rhombohedral Al3 N8 Sc4 Y1 (R3m) by PET-MAD-S 1.6 (machine-learned potential) -> C44 149.5 GPa, polycrystalline Poisson's ratio ν (Hill average) 0.207, polycrystalline longitudinal sound velocity 9.528 km s⁻¹, polycrystalline transverse sound velocity 5.793 km s⁻¹, Debye temperature from elastic constants 869.4 K
orthorhombic ordered Cs0.5Rb0.5LiHgTe2 (Cmm2) by SCAN -> calculated band gap 1.84 eV
cubic O1 V1 Zr3 (Pm-3m) by HSE (remark: without LO-TO splitting) -> maximum zone-center phonon frequency (no LO-TO splitting) 533 cm⁻¹
monoclinic Te2 Tl1 Y1 (C2/m) by GGA-PBEsol -> volume 33.0 Å³ per atom
rhombohedral As1 Br1 Sr2 (R-3m), +1.2% biaxial strain in the (0001) plane by mBEEF -> calculated band gap 2.20 eV
tetragonal ordered Mg0.6Cd0.4Se (I-4m2), on the lattice of Mg3Hg2Se5 by M05 -> calculated direct band gap 3.682 eV
cubic Li3 Sb1 (Fm-3m) by rMS-RPBEl -> volume 17.9 Å³ per atom; vs experimental value: volume 17.75 Å³/atom (diffraction)
tetragonal BaO2 by PBEsol0 -> calculated band gap 4.44 eV
tetragonal ordered Mg0.2Zn0.8Te (I-4m2) by PBE0-1/3+SOC -> calculated direct band gap 3.183 eV
orthorhombic Be1 Hg2 Se2 Te1 (Cmc21) by LDA (remark: doubtful: the gap is so narrow that the bands may be inverted) -> hole effective mass (harmonic mean over directions) 0.249 m_0
tetragonal Se1 Si1 Th1 (I4/mmm), +1.5% shear strain between [110] and [001] by HSE (remark: without LO-TO splitting) -> maximum zone-center phonon frequency (no LO-TO splitting) 326 cm⁻¹
rhombohedral ordered In0.8Ga0.2As0.6Sb0.4 (R3m), +0.5% biaxial strain in the (11-20) plane by SOGGA -> strain energy Es 0.367 meV per atom, average in-plane stress (tensile positive) 0.448 GPa
FeCo4Pd (P2/m) by GGA-PBEsol -> bulk elastic modulus 223 GPa
InAlP2 (P-4m2), at 1 GPa by HSE -> (V − V0)/V0 -1.217 %
tetragonal Ga1 Se1 Zr1 (P4/nmm) by MVS -> D(E) averaged from about 0.2 eV below to about 0.2 eV above EF 0.426 states/eV per atom
cubic Au2 S1 (Pn-3m) by HSE -> calculated direct band gap 3.009 eV